Calculated properties

* Cs3Al2Cr4F21 (Cmcm): r²SCAN+rVV10 formation energy -3.4 eV atom⁻¹
* MoTeSe (P-3m1): r²SCAN+rVV10 atomic volume 23 A^3/atom
* NaF2 (Immm): r²SCAN+rVV10 atomic volume 14 A^3/atom
* V2Fe5 (P6/mmm): r2SCAN meta-GGA formation energy 0.1 eV atom⁻¹
* NbNTe (P4/nmm): r²SCAN+rVV10 formation energy -0.8 eV atom⁻¹
* B2 NiAl (Pm-3m), compare: mixture: GGA-PBEsol GGA-PBEsol atomic volume 11.72 A^3/atom, PBEsol formation enthalpy ΔHf at 0 K -0.671 eV atom⁻¹; vs experimental value: volume = 11.96 Å³/atom (diffraction), formation enthalpy = -118 kJ/mol, or -0.609 eV/atom (ordered)
* KBaCd2Tl2 (P6_3/mmc): r2SCAN meta-GGA incompressibility 15 GPa
* A15 Nb3Ga: GGA-PBE atomic volume 17 A^3/atom; vs experimental value: volume = 17.21 Å³/atom (diffraction)
* U2VN4 (I4/mmm): r2SCAN meta-GGA maximum local magnetic moment 0.90 μB, saturation magnetic polarisation Js 0.13 T, spin polarization ratio at the Fermi energy (absolute value) 52 %
* Sc5ZnGa2 (R-3m): r2SCAN meta-GGA theoretical density 4.48 g/cm^3, cohesive energy per atom 3.83 eV atom⁻¹, density of states at the Fermi energy 0.943 per eV per atom
* Ni5TiO2F10 (P-42_1m): r²SCAN+U formation energy -2.4 eV atom⁻¹
* K2NiO2 (Immm): HSE06 hybrid DFT calculated smallest direct gap 4.01 eV
* Rb2PdP2 (Cmcm): r²SCAN+rVV10 theoretical density 4.01 g/cm^3, decomposition energy (negative if stable) -93 meV atom⁻¹, cohesive energy per atom 3.26 eV atom⁻¹
* Ag3Pd4O12 (Immm): GGA-PBEsol formation energy -0.3 eV atom⁻¹
* KCoNiAs2 (I-4m2): r2SCAN meta-GGA formation energy -0.4 eV atom⁻¹
* SrV2O6 (C2/m): Slack's formula on r²SCAN+rVV10's elastic constants lattice thermal conductivity at 300 K from the Slack model 1.4 W m-1 K-1
* Gd2Pd5Se2S6 (C222): r2SCAN meta-GGA calculated smallest direct gap 0.45 eV
* ZrBeGa (P63/mmc): r2SCAN meta-GGA theoretical density 6.15 g/cm^3, decomposition energy (negative if stable) -9 meV atom⁻¹, cohesive energy per atom 4.66 eV atom⁻¹, density of states at the Fermi energy 0.32 per eV per atom
* Mg2BN2Cl (C2/m): HSE06 hybrid DFT calculated smallest direct gap 4.51 eV
* Sr2NbMoO6 (I4/m): HSE06+D3 calculated smallest direct gap 1.69 eV, theoretical density 6.07 g/cm^3
* LiHgIr2Te4 (P-3m1): r2SCAN meta-GGA formation energy -0.4 eV atom⁻¹
* Cs2TlInCl6 (Fm-3m): r²SCAN+rVV10 theoretical density 4.00 g/cm^3, decomposition energy (negative if stable) 19 meV atom⁻¹, cohesive energy per atom 3.27 eV atom⁻¹
* Hf3Cu4Ge2 (P-62m): r2SCAN meta-GGA net magnetization 0.0 Bohr magnetons per atom
* VMoO3 (R-3): r²SCAN+U atomic volume 11 A^3/atom
* β-V2O5 (P2_1/m): HSE06 hybrid DFT calculated E_gap 2.9 eV; vs experimental value: V2O5 (orthorhombic layered (Pmmn)): optical gap = 2.38 eV (optical reflectance)
* UO2Cl2 (C2/m): r²SCAN+U atomic volume 36 A^3/atom; vs experimental value: UO2Cl2 (Pnma): volume = 20.99 Å³/atom (diffraction)
* LaIrIn (Pnma): r2SCAN meta-GGA atomic volume 23 A^3/atom
* MgMnTe2 (Pna2_1): r²SCAN+rVV10 net magnetization 0.0 Bohr magnetons per atom
* KAgThS3 (Cmcm): an optimally tuned hybrid (PBE-based, with a spin-orbit correction) calculated energy difference ΔEg between the smallest direct and fundamental band gaps using the optimally tuned (OT) hybrid 0.04 eV
* Be5CN2 (I-4m2): GGA-PBE atomic volume 7 A^3/atom
* LiMnZnAs2 (I-4): r2SCAN meta-GGA maximum local magnetic moment 4.00 μB, saturation magnetic polarisation Js 0.47 T, spin polarization ratio at the Fermi energy (absolute value) 100 %, energy advantage of parallel spin alignment over the best alternative arrangement 112 meV per magnetic atom
* Sr2SbI (P63/mmc): r²SCAN+rVV10 formation energy -1.6 eV atom⁻¹